First-principles data

| Compound | Symmetry | Case | Method | Remark | Result | expt. |
|---|---|---|---|---|---|---|
| BTe | Fmm2 | - | HSE06+D3(BJ) | - | theoretical band gap 1.93 eV | - |
| BiCdCaK₂Sb | I2₁2₁2₁ | - | SevenNet-l3i5 (machine-learned potential) | - | volume 36.2 Å³ per atom | - |
| copper tin antimonide (CuSn₂Sb) | R3̄m | - | PBEsol | - | formation energy 0.08 eV per atom | - |
| aluminum titanium oxide (Al₄TiO₈) | C2/m | - | PBEsol | - | hole mass (harmonic mean over directions) 3.727 m_e | - |
| hexagonal SnFe₃ | - | -0.5% uniaxial strain along [1-100] | HSE12 | - | net magnetic moment 2.23 μB per atom | SnFe3 (P63/mmc): net moment 1.7 μB/atom (at 2 K, by SQUID magnetometry, on a single crystal) |
| Y₄NS₃ | I4/mmm | - | PET-MAD-S 1.6 (machine-learned potential) | without LO-TO splitting | highest zone-center phonon frequency 396 cm⁻¹ | - |
| strontium lanthanum oxide (SrLaO₄) | Cm | +1.5% biaxial strain in the (100) plane | r²SCAN | - | energy relative to the unstrained cell 1.917 meV/atom; mean in-plane stress, positive in tension 1.230 GPa | - |
| Al2PSb | R3m | -4.5% biaxial strain in the (10-10) plane | PET-OMAD-S+D3(BJ) (machine-learned potential) | - | volume 22.5 Å³ per atom | - |
| HfNbIn intermetallic | I4mm | - | r²SCAN | - | density of states within about 0.2 eV of the Fermi level 1.009 states/eV per atom; mean Fermi velocity 2.472 10⁵ m/s; Drude plasma energy (mean over directions) 3.253 eV; Drude plasma energy (in the basal plane) 3.520 eV; Drude plasma energy (along c) 2.638 eV; resistivity times mean free path, ρλ (mean over directions) 13.75 10⁻¹⁶ Ω m² | - |
| TiNi₂Pb intermetallic | Fm3̄m | - | HSE06 | - | volume 14.5 Å³ per atom | - |
| Cu₂ScLaO₂Te₂ | P4mm | - | HSE06 | - | theoretical smallest direct gap 1.827 eV | - |
| WRb₂OCl₅ | I4mm | +1.5% uniaxial strain along [001], other dimensions held | PET-OMat-S (machine-learned potential) | - | lowest optical phonon at the zone centre (negative if imaginary) -33.47 cm⁻¹ | - |
| RbBC | P63/mmc | - | LDA | - | density of states within about 0.2 eV of the Fermi level 0.084 states/eV per atom | - |
| In₂BeSiN₄ | I4̄2m | - | SevenNet-0 (machine-learned potential) | - | elastic constant C44 90.62 GPa; Poisson's ratio (Hill average) 0.298; longitudinal speed of sound in a polycrystal 6.594 km/s; transverse speed of sound in a polycrystal 3.537 km/s; elastic Debye temperature 513.2 K | - |
| weberite-type TaLa₃O₇ | Cmcm | -2% uniaxial strain along [010] | r²SCAN | - | volume 14.8 Å³ per atom | - |
| Ir3Ga2Al | P4/mmm | -0.75% biaxial strain in the (001) plane | LDA | - | energy relative to the unstrained cell 1.510 meV/atom; mean in-plane stress, positive in tension -1.029 GPa | - |
| ZrHf₂Se₄Te₂ | P3m1 | - | rVV10 | - | bulk modulus 32 GPa | - |
| zinc silicate phase III | - | +3% shear strain between [001] and [010] | r²SCAN | - | energy relative to the unstrained cell 1.476 meV/atom; shear stress 1.274 GPa | - |
| SrMgZnGa₂ intermetallic | I4̄m2 | - | PET-OMat-S (machine-learned potential) | - | formation energy -0.34 eV per atom | - |
| SnS | I41md | - | BLYP | - | lowest optical phonon at the zone centre (negative if imaginary) -87.41 cm⁻¹ | - |
| Bi4Sb2Se3 | P-3m1 | - | LDA | - | volume 28.7 Å³ per atom | - |
| SrTeF6 | C2/m | - | HSE06 | - | elastic Debye temperature 266.1 K | - |
| SnSe (tin selenide) | P3m1 | - | r2SCAN+rVV10 | - | density of states within about 0.2 eV of the Fermi level 0.043 states/eV per atom | - |
| ordered BeCd₀.₅Hg₀.₅Te₂ | I4̄ | - | GLLB-SC | - | hole mass (harmonic mean over directions) 0.258 m_e | - |